orthorhombic AuCu₃O₈ (Amm2), under 8 GPa pressure; LDA; atomic volume: 9.0 Å³/atom
Pb6S5Se (C2/m), at 8 GPa; PBE; atomic volume: 24.4 Å³/atom
monoclinic Sr₄CuCoN₄ (C2/m), ε_biax = -0.5% in the (001) plane; PBEsol; atomic volume: 17.5 Å³/atom
monoclinic CsKVF₅ (C2/m); PBE+U; atomic volume: 18.2 Å³/atom
GaAlP2 (Cm); PBEsol; atomic volume: 20.3 Å³/atom
monoclinic SnGe₂SiO₈ (C2/m), +0.5% uniaxial deformation along [001]; PBEsol; atomic volume: 9.7 Å³/atom
orthorhombic HfZr₅Ti₄Si₆ (Amm2), ε_biax = +1% in the (001) plane; PBE; atomic volume: 17.7 Å³/atom
monoclinic Ge₂Si₃ (Cm), under 2 GPa pressure; GFN1-xTB (tight binding); atomic volume: 22.4 Å³/atom
rutile niobium dioxide; PET-OMat-S (machine-learned potential); atomic volume: 12.3 Å³/atom; vs measured: NbO2 (I41/a): volume 11.68 Å³/atom (diffraction)
monoclinic SnWO₅ (Pm); PBEsol; atomic volume: 13.6 Å³/atom
orthorhombic HfTiC₂ (Cmmm); PBEsol; atomic volume: 11.6 Å³/atom
YSc3Al2N6 (C2), -2% biaxial strain in the (001) plane; PBE; atomic volume: 10.8 Å³/atom
Ti2SeS (Imm2), +1.5% biaxial strain in the (100) plane; LDA; atomic volume: 15.3 Å³/atom
rutile WO2 (P42/mnm); PBEsol; atomic volume: 10.8 Å³/atom; vs measured: WO2 (P21/c): volume 11.09 Å³/atom (diffraction)
cubic trinickel aluminide (Fm-3m), under 3 GPa pressure; EAM (force field); atomic volume: 10.5 Å³/atom
calcite-type indium borate (R-3c); revTPSS; atomic volume: 10.7 Å³/atom; vs measured: volume 10.36 Å³/atom (296 K, diffraction)
hexagonal Co₄PtGe (P-6m2); PBEsol; atomic volume: 12.0 Å³/atom
rocksalt indium phosphide; PBEsol; atomic volume: 20.3 Å³/atom; vs measured: InP (F-43m): volume 25.03 Å³/atom (diffraction)
monoclinic IrPt₃Si₄ (Pm), -2% uniaxial deformation along [001]; PBEsol; atomic volume: 14.5 Å³/atom
2H-tungsten diselenide (P6₃/mmc), ε_biax = -2.25% in the (0001) plane; PET-MAD-S 1.6+D3(BJ) (machine-learned potential); atomic volume: 20.1 Å³/atom; vs measured: unstrained WSe2 (P63/mmc): volume 20.15 Å³/atom (diffraction)
trigonal Ti₃Nb₃Al₂C₄ (P3m1), -2% uniaxial deformation along [11-20]; PBEsol; atomic volume: 12.6 Å³/atom
chalcopyrite ZnGeAs2 (I-42d), -2% uniaxial strain along [001]; PBE; atomic volume: 23.4 Å³/atom; vs measured: unstrained ZnGeAs2 (I-42d): volume 22.40 Å³/atom (diffraction)
rhombohedral SnGe₂Si₂ (R3m), ε_biax = -1.2% in the (0001) plane; PBE; atomic volume: 24.1 Å³/atom
monoclinic zirconium tetrachloride (P2/c); PET-MAD-S 1.6+D3(BJ) (machine-learned potential); atomic volume: 27.4 Å³/atom; vs measured: volume 27.82 Å³/atom (diffraction)